MgBe2S4 (Pnnm) / DFT (r2SCAN) / V/N: 17 Å3/atom
4H-zinc(II) sulfide / r2SCANh / V/N: 20 Å3/atom [expt.: volume 19.81 Å³/atom (4-layer polytype, diffraction)]
MnNi4P (P3m1) / DFT (r2SCAN) / V/N: 11 Å3/atom
KCaMoF5 (Pmmm) / r2SCAN+U / V/N: 20 Å3/atom
water (I41/amd) / r2SCAN+rVV10 / V/N: 6 Å3/atom [expt.: volume 6.20 Å³/atom (diffraction)]
magnesium indium sulfide (P3m1) / r2SCAN+rVV10 / V/N: 24 Å3/atom [expt.: MgIn2S4 (Fd-3m): volume 21.80 Å³/atom (diffraction)]
Na2CdO2 (C2/c) / DFT (r2SCAN) / V/N: 15 Å3/atom
ordered RbMg0.5Cd0.5F3 (P4/mmm) / DFT (r2SCAN) / V/N: 15 Å3/atom